crystal, space group, case, theory, remark, result, observed
SnGe4, R3m, -, MACE-MPA-0 (machine-learned potential), -, average volume per atom 26 A^3/atom, -
wurtzite copper(I) chloride, "P63mc, No. 186", -, DFT-PBE, doubtful: it includes the strain energy of another functional's geometry, total energy with respect to the NaCl-type structure -180.0 meV per atom, -
zinc-blende AlP, F-43m, -, GFN1-xTB (tight binding), -, average volume per atom 22 A^3/atom, -
Ge5HfN8, "Pm, No. 6", -, DFT (r2SCAN), doubtful: it includes the strain energy of another functional's geometry, formation enthalpy -0.4 eV atom⁻¹, -
RuNiAl2, "P4/mmm, No. 123", -, PET-OMat-S (machine-learned potential), -, VRH shear modulus G 96.77 GPa; isotropic Young's modulus in the Voigt–Reuss–Hill (VRH) scheme 244.1 GPa; elastic stiffness coefficient c11 265.9 GPa; elastic stiffness coefficient c12 124.7 GPa; elastic stiffness coefficient c13 114.2 GPa; elastic stiffness coefficient c33 297.0 GPa, -
NaAgH2O2, "Pm, No. 6", -, MACE-MPA-0 (machine-learned potential), -, formation enthalpy -1.0 eV atom⁻¹, -
orthorhombic platinum silicide, -, -, DFT (r2SCAN), -, longest Pt bond length in the first coordination shell 2.933 angstrom, -
K4PtNiH4, P4/mmm, -, DFT-PBEsol, without LO-TO splitting, ω_max(Γ) 1990 cm⁻¹, -
Cd3CuO4, "C2/m, No. 12", -, DFT-PBE, -, average volume per atom 13 A^3/atom, -
Al3Se2S, "Cm, No. 8", -, PBE0@PBE, -, calculated bandgap 2.6 eV, -
In4SbAs3, P3m1, +1.6% biaxial strain in the (0001) plane, DFT-PBEsol, -, average volume per atom 30 A^3/atom, -
PbTi2SnO6, "P4/mmm, No. 123", -, DFT-PBEsol, -, lattice parameter a 3.910 angstrom; c-axis lattice parameter 7.818 angstrom; volumetric mass density 7.193 g cm⁻³; average nearest-neighbor distance 2.113 angstrom, -
InAlO2, "I4mm, No. 107", under 8 GPa, DFT (LDA), -, average volume per atom 14 A^3/atom, -
LiZnN, F-43m, "+1.6% biaxial strain in the (110) plane, other dimensions held", CHGNet 0.3.0 (machine-learned potential), -, wavenumber of the lowest-lying optical phonon at the Brillouin zone centre (negative if imaginary) 190.3 cm⁻¹, -
ZrHfO4, I-4m2, on the lattice of ZrTiO4, GW (G0W0@PBE), -, calculated bandgap 6.0 eV, -
aluminium fluoride (AlF3), "Pm-3m, No. 221", "(001) biaxial strain, ε = +1%", DFT-PBEsol, -, average volume per atom 12 A^3/atom, unstrained AlF3 (R-3c): volume 10.92 Å³/atom (diffraction)
tetragonal PTO, "P4mm, No. 99", -, DFT-PBEsol, -, wavenumber of the lowest-lying optical phonon at the Brillouin zone centre (negative if imaginary) 89.31 cm⁻¹; direction-averaged optical dielectric constant 7.186, electronic permittivity 6.25
Si3GeO8, "R-3, No. 148", -, DFT-PBEsol, -, harmonic average of the effective mass of holes over crystal directions 1.476 m0, -
calcium lanthanum sulfide (CaLa2S4), "I-42d, No. 122", "(001) biaxial strain, ε = +2%", DFT-PBEsol, -, wavenumber of the lowest-lying optical phonon at the Brillouin zone centre (negative if imaginary) 80.03 cm⁻¹; direction-averaged optical dielectric constant 7.721; isotropically averaged refractive index n(λ → ∞) 2.779; birefringence (n_e − n_o) 0.045, "unstrained CaLa2S4 (I-43d): refractive index 2.6 (single crystal, long-wavelength electronic limit n_inf, extrapolated)"
ScSnInC2, "P-4m2, No. 115", -, DFT-PBE, -, average volume per atom 21 A^3/atom, -
TaVSe5, "Cmmm, No. 65", -, DFT (r2SCAN), -, formation enthalpy -0.3 eV atom⁻¹, -
tantalum carbide (TaC), "P63/mmc, No. 194", initialized in the NiAs-type phase, DFT-PBE, -, DOS within ~0.2 eV of E_F 0.413 states/eV per atom, -
InBN2, "P-6m2, No. 187", -, DFT (LDA), -, average volume per atom 11 A^3/atom, -
rhombohedral perovskite potassium niobate, -, -0.8% axial strain in the [11-20] direction, DFT-PBE, -, c-axis lattice parameter 7.065 angstrom; volumetric mass density 4.465 g cm⁻³; average nearest-neighbor distance 2.066 angstrom; distance from oxygen to the closest atom in its first coordination shell 1.870 angstrom; longest O bond length in the first coordination shell 1.908 angstrom; average Poisson strain 0.344 %, "unstrained KNbO3 (distorted perovskite, Amm2): density 4.62 g/cm³"